Computed values

When Pb4CdTe5 (I4/m) is calculated with r²SCAN, the volume per atom is 33.5 Å³/atom.

When a V(Cd)^{0} center (next to 3 S and 1 Se) in Cd2SSe (P3m1) (32-atom simulation cell) is calculated with r²SCAN, the average nearest-neighbor outward relaxation at the defect site is -0.087 Å and the largest displacement of a host atom is 0.285 Å.

When a neutral Te vacancy (site 6 of 6) in BiSb3Te6 (Cm) (30-atom cell, from the pure elements) is calculated with SevenNet-0+D3(BJ) (machine-learned potential), the defect formation enthalpy ΔH_f is 1.24 eV.

We ran r2SCAN+D3(BJ) on Ge3Si3P4As2 (Cm) and found that its CBM effective mass is 0.30 mₑ.

We ran LDA on AlCu (P-6m2) (remark: doubtful: it includes the strain energy of another functional's geometry) and found that its E_form is -0.14 eV/atom. In the lab, AlCu (C2/m) shows a formation enthalpy of -9.8 kcal/mol (298 K).

When an As(O) center (site 2 of 2) in SiO2 (P6322) (1/24 substitution) is calculated with r²SCAN, the net spin magnetization integrated over the cell is 1 μB and the highest spin moment of any atom is 0.309 μB.

When a V(Si)^{0} center (next to 5 Pd and 4 Pt) in PtPdSi (Amm2) (36-atom simulation cell) is calculated with PBEsol, the average nearest-neighbor outward relaxation at the defect site is -0.049 Å and the largest displacement of a host atom is 0.377 Å.

We ran HSE06@PBE on a Sn(i)^{0} center in NaSnP (P63mc) (24-atom simulation cell) and found that its calculated width of the largest electronic gap close to E_F is 0.653 eV and its calculated energy of the lowest unoccupied state relative to the highest occupied state is 0.653 eV. As measured, undoped NaSnP (P63mc) has an optical gap of 0.95 eV (from a Tauc plot for an indirect gap, at an unstated temperature, by diffuse reflectance).

When α-NiS (P63/mmc) is calculated with LDA, the volume per atom is 12.3 Å³/atom. In the lab, it shows a volume of 13.71 Å³/atom (300 K, diffraction).

When an isolated sheet of CuI (P3m1) (3-layer stack) is calculated with LDA, the CBM effective mass is 0.25 mₑ.

We ran revPBE+SOC on nickeline (NiAs) (P63/mmc) and found that its density of states within about 0.4 eV of the Fermi energy is 0.606 states/eV per atom.

We ran PBE+D3(BJ) on an isolated sheet of Mo2ReS6 (Cm) (2-layer stack) and found that its density of states within about 0.2 eV of the Fermi energy is 0.506 states/eV per atom.

We ran MACE-MPA-0 (machine-learned potential) on PdNiGe2 (Pmn21) (remark: without LO-TO splitting) and found that its top zone-centre optical mode is 240 1/cm.

We ran HSE06@PBE on wurtzite GaAs (P63mc) and found that its calculated E_g is 0.75 eV. Experiment gives GaAs (phase not stated) a band gap of 1.42 eV (298 K, direct, intrinsic).

When a V(Zr)^{0} center in monoclinic ZrO2 (P21/c) (24-atom simulation cell) is calculated with PBEsol, the average nearest-neighbor outward relaxation at the defect site is 0.217 Å and the largest displacement of a host atom is 0.754 Å.

When MgZn4SSe4 (R3m) is calculated with PBE, the calculated lowest direct bandgap is 1.349 eV.

We ran PBE0 on a V(C)^{0} center (next to 3 Si and 1 Ti) in TiSiC2 (P3m1) (biaxially strained by -1.5% in the (0001) plane (ordered-cell indices), supercell of 32 atoms) and found that its calculated width of the largest electronic gap close to E_F is 0.644 eV and its calculated energy of the lowest unoccupied state relative to the highest occupied state is 0.000 eV.

We ran PBEsol on the (11-20) surface of AlBNSb (R3m) (6.8 Å thin film) and found that its surface energy σ is 0.58 J m-2.

We ran r2SCAN+rVV10 on a Pb(Ga) center (site 2 of 2) in Lu3GaO6 (R-3) (1/4 substitution) (remark: doubtful: it includes the strain energy of another functional's geometry) and found that its substitution energy is 4.84 eV.

When a P(S) center in In4Te2SeS (P3m1) (1/4 substitution) is calculated with PBE+D3(BJ), the a-axis length is 4.151 Å, the unit cell dimension c is 16.80 Å, the average of the 3 shortest interatomic distances from the doping site is 2.559 Å and the per-atom volume change ΔV/V_0 is -0.573 %.

We ran vdW-DF2 on a sheet of WMoTe4 (Pmma) (2 layers) and found that its cleavage energy is 0.26 J m-2.

When a Sb(Si) center in LuScSi2O7 (C2) (1/8 substitution) is calculated with PBE, the net spin magnetization integrated over the cell is 1 μB and the highest spin moment of any atom is 0.276 μB.

We ran PBE on a B(Si) center (site 6 of 6) in CSi3 (P3m1) (1/24 substitution) and found that its a-axis length is 3.377 Å, its unit cell dimension c is 11.62 Å, its average of the 4 shortest interatomic distances from the doping site is 1.974 Å and its per-atom volume change ΔV/V_0 is -3.716 %.

We ran MACE-MPA-0 (machine-learned potential) on Mo (Im-3m) and found that its polycrystalline longitudinal elastic wave velocity v_l is 6.670 km/s, its aggregate shear-wave velocity V_S is 3.278 km/s and its Debye temperature from elastic constants is 438.2 K. In the lab, Mo (Im-3m) shows a longitudinal speed of sound of 6475 m/s (293 K), a transverse speed of sound of 3.35 km/s (polycrystal, 295 K) and a Debye temperature of 450 K (low-temperature value).